Computed values

Ag2ScInS4 (space group P2221), 2 + 2 superlattice; HLE17 (remark: doubtful); hole effective mass (harmonic mean over directions) 2.316 m_e
ordered Ba₀.₅Sr₀.₅LaNO (space group R3m), 1:1 superlattice; DFT (PBEsol); CBM effective mass 0.67 m_e
ordered Co₂Zr₀.₅Ti₀.₅Si₂ (space group Pmmn), 2:2 superlattice; DFT (PBEsol); near-Fermi-level density of states (DOS, window half-width ≈ 0.4 eV) 0.604 states/eV per atom
PNBr2 (space group Cmc21); PET-MAD-S 1.6+D3(BJ) (machine-learned potential); E_form -0.6 eV per atom
ordered PbCd₀.₅Hg₀.₅S₁.₅Se₀.₅ (space group R3m), 1:1 superlattice; r2SCAN meta-GGA; CBM effective mass 0.22 m_e
chalcopyrite CGSe (space group I-42d); TASK; hole effective mass (harmonic mean over directions) 0.356 m_e [expt.: hole mass 1.2 m_e]
ordered ScZr₁.₅Ti₁.₅P₂ (space group Pmm2), 1:1 superlattice; OFR2 (remark: doubtful: it includes the strain energy of another functional's geometry); E_form -1.1 eV per atom
Cu4TiGeSe6 (space group Cm); r2SCAN meta-GGA; average distance from Se to its 4 nearest neighbors 2.414 Å
SrMg₂AsP (space group Cmmm), 1:1 superlattice; DFT (PBEsol); CBM effective mass 0.26 m_e
ordered CsCdP₀.₅Sb₀.₅ (space group P4mm); DFT (PBEsol); average volume per atom 32 A^3/atom
Hf-Pt-Pd compound Hf₆PtPd (space group Pm-3); PET-OMat-S (machine-learned potential); Poisson's ratio from the Hill-averaged bulk and shear moduli 0.381; vL (polycrystal) 3.448 km s⁻¹; polycrystalline shear wave velocity 1.514 km s⁻¹; θD from the mean sound velocity 187.8 K
Cr-Ru-Rh compound Cr₂Ru₅Rh₅ (space group Pmma), 2:2 superlattice; r2SCAN meta-GGA; crystal density 11.68 g/cc; ⟨dNN⟩ 2.608 Å; a-axis lattice constant 3.773 Å; unit cell dimension b 11.20 Å; length of lattice vector c 7.564 Å; average distance from Rh to its 12 nearest neighbors 2.682 Å
cubic antiperovskite Sr3SiO (space group Pm-3m); N12; E_form -1.2 eV per atom
C14 Nb₂Co₃Si; DFT-LDA (remark: doubtful: it includes the strain energy of another functional's geometry); E_form -0.6 eV per atom
orthorhombic ruthenium diboride; r2SCAN meta-GGA; average volume per atom 9 A^3/atom [expt.: volume 8.97 Å³/atom (diffraction)]
Nb2V2PdIn (space group Cmmm), 1 + 1 superlattice; SCAN (remark: doubtful: it includes the strain energy of another functional's geometry); E_form -0.1 eV per atom
Fe₂SiSe (space group Cmcm); SevenNet-l3i5 (machine-learned potential) (remark: doubtful: it relaxed to a cell whose proportions differ from the given one's by over 8%); polycrystalline shear modulus in the Voigt-Reuss-Hill approximation 41.82 GPa; E_VRH 112.6 GPa; maximum zone-centre phonon frequency ω_max of the modelled cell 589.0 cm^-1; Poisson's ratio from the Hill-averaged bulk and shear moduli 0.346; vL (polycrystal) 5.361 km s⁻¹; polycrystalline shear wave velocity 2.601 km s⁻¹
ordered Cs₁.₅Rb₀.₅KAs (space group P3m1); OFR2; calculated VBM–CBM gap 0.2 eV
W-Re-Al compound WRe₄Al (space group F-43m); r2SCAN meta-GGA; a-axis lattice constant 7.229 Å; crystal density 16.80 g/cc; ⟨dNN⟩ 2.691 Å; average distance from Re to its 6 nearest neighbors 2.556 Å
Ti-Ir-Rh compound TiIrRh (space group P2/m), 1:1 superlattice; HSE06 hybrid DFT; average volume per atom 14 A^3/atom
lead titanium sulfide PbTiS₃ (space group Pm-3m); HSE06 hybrid DFT (remark: doubtful); calculated VBM–CBM gap 0.2 eV
InBiV2O8 (space group P2/c), 2 + 2 superlattice; MS0; hole effective mass (harmonic mean over directions) 0.983 m_e; median ħω of optical transitions 5.979 eV
Ba2Co3Rh3Pb4 (space group P6/mmm), 2 + 2 superlattice; HISS; calculated VBM–CBM gap 0.0 eV
AlGaS2Te (space group Imm2), 1 + 1 superlattice; r²SCAN+rVV10; E_form -0.9 eV per atom